Comparing methods with experiment: net moment

### MnFeCoAl (F-43m)
| source | value | notes |
|---|---|---|
| r2SCAN | 0.745 μB/atom | calculated |
| PBE | 0.756 μB/atom | calculated |
| PBEsol | 0.751 μB/atom | calculated |
| lab | 0.775 μB | saturation moment per atom, 5 K, SQUID magnetometry |

### Ce3Co11B4 (P6/mmm)
| source | value | notes |
|---|---|---|
| r2SCAN | 0.405 μB/atom | calculated |
| PBE | 0.232 μB/atom | calculated |
| lab | 0.271 μB | saturation moment per atom, 20 K, neutron diffraction |

### half-Heusler FeNiSb
| source | value | notes |
|---|---|---|
| r2SCAN | 0 μB/atom | calculated |
| lab | 0.787 μB | saturation moment per atom, C1_b half-Heusler |

### Cr2Te3 (P-31c)
| source | value | notes |
|---|---|---|
| LDA | 1.192 μB/atom | calculated |
| PBEsol | 1.208 μB/atom | calculated |
| PBE | 1.21 μB/atom | calculated |
| lab | 0.8 μB/atom | from magnetisation measurements |

### spinel MnCr2S4
| source | value | notes |
|---|---|---|
| LDA | 0.143 μB/atom | calculated |
| HSE06 | 1.571 μB/atom | calculated |
| PBE0 | 1.571 μB/atom | calculated |
| lab | 0.181 μB | saturation moment per atom, spinel, 4.2 K, at 10 kOe |
| lab | 0.1857 μB | saturation moment per atom, powder, 4.2 K, magnetisation |

### L21 Co2ZrSn
| source | value | notes |
|---|---|---|
| PBE | 0.5 μB/atom | calculated |
| LDA | 0.444 μB/atom | calculated |
| r2SCAN | 0.5 μB/atom | calculated |
| lab | 0.4525 μB | saturation moment per atom |
| lab | 0.45 μB | saturation moment per atom, polycrystal, SQUID magnetometry |
| lab | 0.378 μB | saturation moment per atom, L2_1 |

### γ-Ni
| source | value | notes |
|---|---|---|
| PBE0 | 0.93 μB/atom | calculated |
| PBEsol | 0.629 μB/atom | calculated |
| r2SCAN | 0.728 μB/atom | calculated |
| lab | 0.61 μB | saturation moment per atom, fcc, 298 K |

### PuNi3-type GdFe3 (R-3m)
| source | value | notes |
|---|---|---|
| PBE | 0.305 μB/atom | calculated |
| r2SCAN | 0.155 μB/atom | calculated |
| lab | 0.4475 μB | saturation moment per atom |
| lab | 0.4 μB | saturation moment per atom, PuNi3 type |
| lab | 0.468 μB | saturation moment per atom |

### double perovskite Lu2CoMnO6
| source | value | notes |
|---|---|---|
| HSE06 | 0.6 μB/atom | calculated |
| PBE+U | 0.6 μB/atom | calculated |
| r2SCAN | 0.6 μB/atom | calculated |
| lab | 0.6 μB | saturation moment per atom, monoclinic double perovskite, ceramic, in a saturating field, 0.5 K, pulsed-field extraction magnetometry |

### half-Heusler MnIrSb (F-43m)
| source | value | notes |
|---|---|---|
| PBEsol | 1.005 μB/atom | calculated |
| PBE | 1.04 μB/atom | calculated |
| PBEsol+SOC | 1.02 μB/atom | calculated |
| lab | 1.27 μB | saturation moment per atom, C1_b half-Heusler |

### Heusler Co2FeSi
| source | value | notes |
|---|---|---|
| revPBE | 1.395 μB/atom | calculated |
| PBE | 1.356 μB/atom | calculated |
| r2SCAN | 1.495 μB/atom | calculated |
| lab | 1.492 μB | saturation moment per atom, L2_1 Heusler, 5 K, SQUID magnetometry |
| lab | 1.5 μB | saturation moment per atom, Heusler L2_1, low temperature magnetometry |

### EuZnGe (P63/mmc)
| source | value | notes |
|---|---|---|
| r2SCAN | 2.34 μB/atom | calculated |
| r²SCAN+rVV10 | 2.34 μB/atom | calculated |
| PBEsol | 2.331 μB/atom | calculated |
| lab | 2.333 μB | saturation moment per atom, hexagonal ZrBeSi-type, single crystal, in a saturating field, 1.8 K, SQUID magnetometry |